rev-vdW-DF2 predicts that SrHgIn2Ge [I4mm] (-2.4% biaxial strain in the (110) plane) (remark: without LO-TO splitting) has a highest zone-center phonon of 185 cm-1.
DFT (r2SCAN) gives HgNaSbS4 [I-4, tetragonal] (lattice fixed to that of NaHgPS4) (remark: without LO-TO splitting) a highest zone-center phonon of 385 cm-1.
SOGGA gives Ru [R-3m, rhombohedral] (remark: without LO-TO splitting) a highest zone-center phonon of 277 cm-1.
DFT (r2SCAN) predicts that AlInBP3 [Pmn21, orthorhombic] (remark: without LO-TO splitting) has a highest zone-center phonon of 673 cm-1.
PET-OMat-S (machine-learned potential) gives TaB2 [P63/mmc, hexagonal] (remark: without LO-TO splitting) a highest zone-center phonon of 872 cm-1.
MACE-MPA-0+D3(BJ) (machine-learned potential) gives zincblende BeTe (+0.75% [110]/[001] shear strain) (remark: without LO-TO splitting) a highest zone-center phonon of 483 cm-1. In the lab, BeTe (F-43m) shows a highest zone-centre phonon of 461 cm⁻¹ (film, Raman scattering).
DFT (r2SCAN) predicts that Cu4SiGeTe6 [Cm] (remark: without LO-TO splitting) has a highest zone-center phonon of 344 cm-1.
DFT (r2SCAN) predicts that CdMgSeS [Pmm2, orthorhombic] ((001) plane strained biaxially by -2.25%) (remark: without LO-TO splitting) has a highest zone-center phonon of 281 cm-1.